Compound; Symmetry; System; Theory; Remark; Result; measured
AgW; Cmmm; pressurized to 7.5 GPa; revPBE; -; "near-Fermi-level density of states (DOS, window half-width ≈ 0.2 eV) 0.624 states/eV per atom; average electron speed at the Fermi level 5.849 10⁵ m/s"; -
AgBiSe2; P3m1; -; GGA-PBE; -; V/N 33 Å3/atom; AgBiSe2 (R-3m): volume 24.77 Å³/atom (diffraction)
ordered Hf₀.₅Zr₀.₅S₂; P1; -; r2SCAN+rVV10; doubtful: it includes the strain energy of another functional's geometry; formation energy -1.9 eV per atom; -
ordered InGa₀.₅Al₀.₅S₃; P6̄m2; -; GGA-PBE; doubtful: the gap is so narrow that the bands may be crossed or inverted; calculated smallest valence-to-conduction band gap at the same k-point 0.134 eV; -
Zn₃BeSe₄; R3m; at the lattice parameters of BeZn₃S₄; GGA-PBEsol; -; average electron effective mass 0.37 mₑ; -
ordered Mg₀.₂₅Zn₀.₇₅O; Amm2; -3.6% (010) biaxial strain; GW (G0W0@PBE); -; calculated E_g 2.7 eV; Mg0.25Zn0.75O (alloy, wurtzite, P63mc): band gap 3.8 eV (film, 300 K, optical absorption)
NiHfSi₂; Pmn2₁; -; CHGNet 0.3.0 (machine-learned potential); -; V/N 14 Å3/atom; -
RuNbN₂; P6̄; -; GGA-PBE; -; near-Fermi-level density of states (DOS, window half-width ≈ 0.4 eV) 0.630 states/eV per atom; -